{"formula": "ZnTiMoO6", "sg": "R3", "xc": "DFT-HSE06", "remark": "without LO-TO splitting", "ω_max(Γ) [cm⁻¹]": 887}
{"formula": "Y4Te3Se", "sg": "P-3m1", "xc": "r²SCAN+rVV10", "heat of formation [eV atom⁻¹]": -1.70}
{"formula": "CuTeSeI", "sg": "P2_1/c", "case": "temperature: 600, bands: hse06, carriers: holes, doping: 19", "xc": "AMSET without the carriers' screening of phonons (r²SCAN's bands fitted to HSE06's, with spin-orbit coupling)", "μp at 600 K from AMSET [cm² V⁻¹ s⁻¹]": 3, "second-best-axis μp at 600 K computed with AMSET [cm² V⁻¹ s⁻¹]": 2, "POP share of the total hole scattering rate at 600 K (pure crystal) [%]": 88, "polar optical phonon scattering rate of holes in the pure crystal at 600 K [per ps]": 203.8, "hole drift mobility μ computed using AMSET at a carrier density of 10¹⁹ cm⁻³ and 600 K [cm² V⁻¹ s⁻¹]": 2, "AMSET-predicted p-type electrical conductivity at a carrier density of 10¹⁹ cm⁻³ and T = 600 K [S/cm]": 3}
{"formula": "OsTe3 (101) surface", "sg": "Pnnm", "xc": "r²SCAN+rVV10", "E_surf [J m⁻²]": 0.80}
{"formula": "zircon-type LuVO4", "sg": "I41/amd", "case": "element: V", "xc": "r²SCAN+U, harmonic", "minimum Γ-point optical phonon frequency using r2SCAN with a Hubbard U correction (imaginary modes negative) [cm⁻¹]": 97, "highest Γ-point phonon frequency without LO-TO splitting (r2SCAN+U) [cm⁻¹]": 922, "min ωph(q) over cell-doubling q (r2SCAN+U, < 0 if imaginary) [cm⁻¹]": 56, "wavenumber of the largest imaginary mode at the r²SCAN+U level (written as negative, 0 if absent) [cm⁻¹]": 0, "phonon ω_max (r2SCAN+U) [cm⁻¹]": 978, "average phonon frequency (r2SCAN+U) [cm⁻¹]": 385, "experiment": "highest zone-centre phonon = 901 cm⁻¹ (Raman)"}
{"formula": "PdNi5S4", "sg": "C2", "xc": "DFT-r2SCAN", "magnetic moment [Bohr magnetons per atom]": 0.00}
{"formula": "Rh3GaS6", "sg": "P2_1", "case": "wavelength: 248", "xc": "HSE06 with independent particles", "α_HSE06(248 nm) [per μm]": 117.32, "ion-clamped IPA dielectric constant computed on HSE06 bands": 13.16}
{"formula": "Li3MgGe5", "sg": "Amm2", "xc": "DFT-r2SCAN", "magnetic moment [Bohr magnetons per atom]": 0.00}